Calculated properties

crystal, symmetry, case, functional, remark, electron affinity (EA) [eV], experiment
ordered InP0.5As0.5, #31, "(100) face, 4.3-Å-thick slab", WC, -, 3.61, -
Ag2GeO3, #59, "(100) face, 6.1-Å-thick slab", DFT-PBE, -, 5.10, -
Sr2CN2Cl2, C2/m, "(010) surface, 8.5 Å film", DFT-PBEsol, -, 1.61, -
ordered Sn0.25Ge0.75, #31, "(100) face, hydrogen-terminated film, 8.4 Å thick", DFT-PBE, -, 3.56, -
Al3AsSb2, #44, "(010) face, 6.4-Å-thick slab", PBE+D3(BJ), -, 4.92, -
ordered W0.5Mo0.5S2, #8, "two-dimensional (2D) nanosheet, 1-layer", r²SCAN+D3(BJ), -, 4.17, -
ordered Ba0.5Sr0.5ZnOS, #38, "(010) face, 3.9-Å-thick slab", DFT-PBE, -, 1.47, -
2H-WSSe, P63mc, "sheet, 4 layers", r²SCAN+D3(BJ), doubtful, 5.78, -
Ge2Sb2Te5, #8, "(010) face, 6.0-Å-thick slab", DFT (r2SCAN), -, 3.82, -
alpha-GeSe, #62, "two-dimensional (2D) nanosheet, N = 3 layers", DFT (LDA), -, 3.81, GeSe (Pnma): electron affinity 4.27 eV (ionisation energy less the band gap)
GaSb, -, "(110) slab, thickness ≈ 11 Å, Bi substituted for the outermost Sb", DFT-PBE, -, 3.79, -
SnPtS4, P2/m, "sheet, 2 layers", HSE06@PBE, -, 4.63, -